First-principles data

[HSE06] rhombohedral SrSi2 (R-3m): calculated band gap = 0.0 eV; vs observed: SrSi2 (P4132): band gap 0.04 eV (infrared optical conductivity)
[GGA-PBEsol] trigonal Bi2Mg2Ca (P-3m1): calculated band gap = 0.5 eV
[DD-RSH-CAM+SOC] monoclinic ZrHfY2N2O4 (C2): calculated band gap = 4.3 eV
[HSE06] tetragonal BaLi2SiO4 (I-42m): calculated band gap = 6.4 eV
[TPSSh] ZrTiO4 (I41md): calculated band gap = 3.4 eV; vs observed: ZrTiO4 (alloy, Pbcn): band gap 3.65 eV (diffuse reflectance at room temperature)
[HISS] tetragonal GaIr2TiLa (I-4m2): calculated band gap = 0.0 eV
[PBEsol+U] rhombohedral Zn4SeTe3 (R-3m): calculated band gap = 0.0 eV
[LDA] TiGeO4 (I-4m2), -2% biaxial strain in the (001) plane: calculated band gap = 2.5 eV
[GGA-PBEsol] cubic ZnAgHfMg (F-43m): calculated band gap = 0.0 eV
[HSE06] alpha-VBiPbO5, -1.5% uniaxial strain along [001]: calculated band gap = 3.9 eV
[SOGGA] rhombohedral ZrLa2MgO6 (R-3), on the lattice of MgLa2TiO6: calculated band gap = 4.4 eV
[HSE06] trigonal Zn2Cu2LaBa (P-3m1): calculated band gap = 0.0 eV